Simulation summary

1. Ti3V2Al (Cmmm): DFT (r2SCAN) Debye temperature from elastic constants 369.1 K
2. Sr2CaPd3Sb4 (P-4m2): DFT (r2SCAN) average DOS within approximately ±0.4 eV of the Fermi level 0.409 states/eV per atom
3. Ca5Ge3O11 (P-1), S-on-O substitution (site 4 of 11), 1 in 22: hybrid DFT (HSE06) a-axis length 7.020 Å, b-axis length 6.945 Å, cell parameter along the c axis 11.42 Å, mean dopant–nearest-neighbour distance 2.134 Å, change in average atomic volume 2.691 %
4. PuOsB4 (Cmmm), Co-on-Os substitution, 1 in 4: hybrid DFT (HSE06) (remark: not the ground state) average DOS within approximately ±0.4 eV of the Fermi level 0.105 states/eV per atom, near-E_F spin polarization 19.59 %, total magnetic moment per cell 19.07 μ_B, highest spin moment of any atom 4.386 μ_B
5. Sc5PtNi4 (P4/mmm): rev-vdW-DF2 average DOS within approximately ±0.4 eV of the Fermi level 0.673 states/eV per atom
6. ordered Cd0.5Zn0.5Se (C2), neutral Zn interstitial, 36-atom cell: HISS theoretical largest energy gap near the Fermi level 0.946 eV, theoretical electronic gap between occupied and empty levels 0.481 eV [experiment: undoped Cd0.5Zn0.5Se (alloy, F-43m): band gap 2.1 eV (experimental value quoted from Adachi's 2009 compilation)]
7. Sr2ZnO3 (Immm), S substituting for O (next to 1 Zn), 1 in 15: MACE-MPA-0 (machine-learned potential) substitutional energy 2.3 eV
8. TaAu (P4/mmm), (110) surface, 12.2 Å film: hybrid DFT (HSE06) theoretical E_gap 0.0 eV
9. Y3Sc7 (C2/m), (010) surface, 7.0 Å film: r2SCAN+rVV10 work function Φ 3.0 eV
10. MnAu6Ag2(100) surface (C2/m), 8.6 Å film: MS-B86bl (remark: doubtful: it includes the strain energy of another functional's geometry) surface energy 1.0 J m-2
11. Al2SiO5 (Pnnm), In substituting for Al (6-fold site), 1 in 8: DFT (r2SCAN) theoretical largest energy gap near the Fermi level 5.133 eV, theoretical electronic gap between occupied and empty levels 5.133 eV [experiment: undoped Al2SiO5 (andalusite, Pnnm): band gap 9.2 eV (300 K, normal-incidence specular reflectance)]
12. WIr (Cmmm): DFT (PBEsol) theoretical E_gap 0.0 eV
13. Au3In4Sn2 (I-4m2), (100) surface, 7.0 Å film: HSEsol (remark: doubtful: it includes the strain energy of another functional's geometry) surface energy 0.7 J m-2
14. ordered Ba0.5Ca0.5S(11-20) surface (P63/mmc), 8.3 Å film: DFT (PBEsol) theoretical E_gap 2.2 eV
15. Sr2ZnPBi(010) surface (P21/m), 4.5 Å film: r2SCAN+SOC CBM depth below vacuum 2.7 eV
16. CaBi(10-10) surface (P63/mmc), 12.6 Å film: DFT (r2SCAN) mean NN distance 3.220 Å, height difference between the highest and lowest nuclei in the film 10.53 Å, closest atom–atom distance 3.148 Å
17. La2RhSi3 (P6/mmm), neutral N interstitial, 24-atom cell, from the pure elements: hybrid DFT (HSE06) (remark: doubtful: it includes the strain energy of another functional's geometry) defect formation energy 0.2 eV
18. CoZnO2 (Pc): DFT (PBEsol) a-axis length 3.157 Å, b-axis length 5.592 Å, cell parameter along the c axis 6.051 Å
19. CoNiZn2(110) surface (Fm-3m), 6.0 Å film: BEEF-vdW average DOS within approximately ±0.2 eV of the Fermi level 0.949 states/eV per atom, near-E_F spin polarization -54.48 %, highest spin moment of any atom 1.125 μ_B
20. MgCu3O4 (Cmmm): TPSS average DOS within approximately ±0.4 eV of the Fermi level 0.456 states/eV per atom, near-E_F spin polarization 1.20 %, highest spin moment of any atom 0.619 μ_B
21. bismuth monobromide (BiBr) (P-1), Sn-on-Bi substitution (site 1 of 4), 1 in 16: r2SCAN+D3(BJ) total magnetic moment per cell 1 μ_B, highest spin moment of any atom 0.247 μ_B
22. ordered Zr0.625Ti0.375N (Cmm2): r2SCAN+D3(BJ)-ATM average DOS within approximately ±0.4 eV of the Fermi level 0.374 states/eV per atom
23. Ta9As2Te16 (P1), far pair: PET-OMat-S (machine-learned potential) (remark: doubtful: it includes the strain energy of another functional's geometry) pair interaction energy (negative = attractive) -0.187 eV
24. Ag2BC11F10 (Cm), far pair: rVV10 theoretical largest energy gap near the Fermi level 2.155 eV, theoretical electronic gap between occupied and empty levels 0.329 eV
25. ordered Ga0.2Al0.8P0.2Sb0.8 (Cm), neutral Al antisite on the Sb site (next to 3 Al and 1 Ga), 30-atom cell, from the pure elements: DFT (LDA) (remark: doubtful: it includes the strain energy of another functional's geometry) defect formation energy 2.3 eV
26. Ti2AlN (P63/mmc), Si-on-Al substitution, 12.5% Si: HISS average DOS within approximately ±0.4 eV of the Fermi level 0.317 states/eV per atom
27. BaSrPdAl (R3m), neutral Ba antisite on the Sr site, 28-atom cell: EV93 average DOS within approximately ±0.4 eV of the Fermi level 0.919 states/eV per atom
28. Mg3La3AuIn2(10-10) surface (P-62m), 13.3 Å film: hybrid DFT (HSE06) average DOS within approximately ±0.2 eV of the Fermi level 0.809 states/eV per atom
29. Co3CuAl4(110) surface (P2/m), 11.5 Å film: r2SCAN+rVV10 work function Φ 4.6 eV
30. Mg4NiZn (Fmmm): hybrid DFT (HSE06) average DOS within approximately ±0.4 eV of the Fermi level 0.326 states/eV per atom
31. NiPdCu4Si2 (Cmmm): DFT (r2SCAN) cell volume per atom 12 Å^3/atom
32. chalcopyrite cadmium germanium arsenide (I-42d), S-on-As substitution, 1 in 16: MS0 (remark: doubtful: it includes the strain energy of another functional's geometry) substitutional energy 0.2 eV